According to HSE06@PBE, the neutral V_Sn defect in Sn3SSe5 (P31m, no. 157) (calculated in a cell of 27 atoms) (remark: doubtful: the cell, or its vacuum, may be too small for this result) has a calculated widest band gap in the vicinity of the Fermi level of 1.101 eV and a calculated energy gap between occupied and unoccupied states of 1.101 eV. Experiment gives undoped Sn3SSe5 (alloy, P-3m1) an optical gap of 1.41 eV (300 K, piezoreflectance). According to PBEsol, GeSi5N8 (Pm, no. 6) has a calculated widest band gap in the vicinity of the Fermi level of 3.925 eV and a calculated energy gap between occupied and unoccupied states of 3.925 eV.